formula & symmetry & system & theory & theoretical minimum direct band gap [eV] & observed \\
\hline
GaP (gallium phosphide) & - & (110) surface, 7.7 Å thick film & rSCAN & 2.123 & bulk GaP (F-43m): smallest direct gap = 2.9 eV (300 K) \\
Ga2TeSe & R3m & - & HSE06@PBE & 0.732 & GaTe0.5Se0.5 (alloy, monoclinic, C2/m): band gap = 1.8 eV (nanostructure, photoluminescence) \\